Computed values

Au3Cs3SbAs (R-3m) by hybrid DFT (HSE06) → calculated band gap 1.77 eV
LuCsTe2 (P63/mmc) by hybrid DFT (HSE06) → calculated least direct gap 2.68 eV
Na2ZrCl6 (R-3) by HSE06+D3 → calculated band gap 4.91 eV
CsOH·2H2O (P4mm) by r2SCAN+rVV10 → volume 10.8 Å³ per atom [experiment: CsH5O3 (Pca21): volume 11.31 Å³/atom (diffraction)]
InPF6 (Fm-3m) by DFT (PBE) → volume 22.6 Å³ per atom
Cs3GeF7 (Pm-3m) by r2SCAN+rVV10 → net magnetic moment 0.00 μB per atom
TcBi2O5 (C2/m) by DFT (r2SCAN) → volume 14.7 Å³ per atom
cubic barium fluoride by DFT (PBE) → net magnetic moment 0.00 μB per atom
BeNa2B2O5 (C2/c) by hybrid DFT (HSE06) → calculated least direct gap 6.81 eV
CsDyZnTe3 (Cmcm) by DFT (PBE) → volume 37.6 Å³ per atom [experiment: volume 35.46 Å³/atom (153 K, diffraction)]
Cs4BaMnTe4 (I-4) by DFT (PBE) → density 4.14 g/cm³, energy above competing phases 110 meV/atom, cohesive energy 2.80 eV/atom
potassium uranate (I4/mmm) by r2SCAN+rVV10 → volume 17.5 Å³ per atom [experiment: volume 17.62 Å³/atom (diffraction)]